Simulation summary

1. Mg4Al6O12S (I-43m), on the lattice of Cd4Al6O12S: GGA-PBE VRH Poisson's ratio 0.202, polycrystalline P-wave velocity 7.258 km/s, shear sound speed (polycrystalline) 4.434 km/s, Debye characteristic temperature from elastic data 584.0 K
2. tetragonal SnMn3O (P-4m2, No. 115): GGA-PBE calculated density 6.819 g/cm³, ⟨d_NN⟩ 2.230 Å, a-axis length 4.036 Å, c lattice constant 4.479 Å, ⟨d⟩ from the O site to its 6 NNs 2.093 Å
3. CuNbO3 (R-3c), -1.2% uniaxial strain along [1-100]: LDA computed bandgap energy 0.33 eV [expt.: unstrained CuNbO3 (C2/m): optical gap 2.0 eV (at an unstated temperature)]
4. monoclinic PdPt3GeSi3 (Pm, No. 6), ε_[100] = +2%, uniaxial: SevenNet-l3i5 (machine-learned potential) total energy per atom referenced to zero strain 1.909 meV/atom, tension-positive uniaxial stress 1.907 GPa
5. trigonal Ti3CN2 (P-3m1, No. 164), (0001)-plane biaxial strain: +1.6%: GGA-PBE computed bandgap energy 0.00 eV
6. rhombohedral Ir5FeY3 (R-3, No. 148): GGA-PBE V/N 18.3 Å^3/atom
7. hexagonal TaSiC2 (P63mc, No. 186), ε_[1-100] = +1.5%, uniaxial: MACE-MPA-0 (machine-learned potential) V/N 12.5 Å^3/atom
8. hexagonal GaBNAs (P-6m2, No. 187), ε_[11-20] = +1%, uniaxial: PET-OMAD-S+D3(BJ) (machine-learned potential) total energy per atom referenced to zero strain 1.622 meV/atom, tension-positive uniaxial stress 3.256 GPa
9. cubic TlSc3C (Pm-3m, No. 221): GGA-PBE polycrystalline shear modulus in the Voigt-Reuss-Hill approximation 81.78 GPa, E_VRH 191.7 GPa, C11 212.8 GPa, C12 39.89 GPa, C44 78.79 GPa, VRH Poisson's ratio 0.172
10. orthorhombic VLuO3 (Imma, No. 74): GGA-PBEsol formation energy per atom -2.86 eV atom⁻¹
11. Ni3Si (Pm-3m), on the lattice of Ni3Ge: GGA-PBEsol magnetic moment per atom 0.00 μB/atom
12. trigonal Ga4PAs3 (P3m1, No. 156), under 1.5 GPa: PW91 V/N 22.7 Å^3/atom
13. Gd2O3 (P6/mmm): GGA-PBE maximum atom-resolved spin moment 7.009 μ_B
14. CoCu2Al3 (P4/mmm): GGA-PBEsol V/N 12.3 Å^3/atom
15. orthorhombic Nb2ZrHfO8 (Amm2, No. 38), (001)-plane biaxial strain: -2%: PET-MAD-S 1.6 (machine-learned potential) V/N 10.5 Å^3/atom
16. hexagonal ZrCo6SiGe5 (P-6m2, No. 187), ε_[1-100] = +1%, uniaxial: PET-OMat-S (machine-learned potential) V/N 13.1 Å^3/atom
17. trigonal PtRhRu2 (P3m1, No. 156), ε_[1-100] = -1.2%, uniaxial: GGA-PBEsol a-axis length 2.682 Å, c lattice constant 17.52 Å, calculated density 15.11 g/cm³, ⟨d_NN⟩ 2.634 Å, minimum first-shell distance around Ru 2.589 Å, distance from ruthenium to the furthest atom in its first coordination sphere 2.740 Å
18. Hf2ZrSi3O12 (P1): SevenNet-l3i5+D3(BJ) (machine-learned potential) V/N 16.7 Å^3/atom
19. hexagonal zirconium nitride (P63/mmc, No. 194), ε_[0001] = +1%, uniaxial: rev-vdW-DF2 (remark: doubtful) ⟨v_F⟩ 4.654 10⁵ m/s
20. 2H AlCu3 martensite, (010)-plane biaxial strain: +0.5%: PET-OMat-S (machine-learned potential) V/N 12.4 Å^3/atom
21. MoRu (R-3m): GGA-PBE calculated density 11.03 g/cm³, ⟨d_NN⟩ 2.757 Å, a-axis length 2.757 Å, c lattice constant 13.52 Å, closest interatomic contact involving ruthenium 2.757 Å
22. monoclinic InScY2N4 (C2/m, No. 12): r²SCAN ε_∞ (isotropic average) 8.180
23. tetragonal AlGa2As3 (P-4m2, No. 115): GGA-PBEsol a-axis length 4.026 Å, c lattice constant 17.04 Å, calculated density 4.705 g/cm³, ⟨d_NN⟩ 2.461 Å, minimum first-shell distance around Al 2.459 Å, distance from aluminum to the furthest atom in its first coordination sphere 2.459 Å
24. orthorhombic ScB5P6 (Amm2, No. 38), using the AlB5P6 cell parameters: PBE+D3(BJ) ⟨d_NN⟩ 1.873 Å, ⟨d⟩ from the Sc site to its 3 NNs 2.255 Å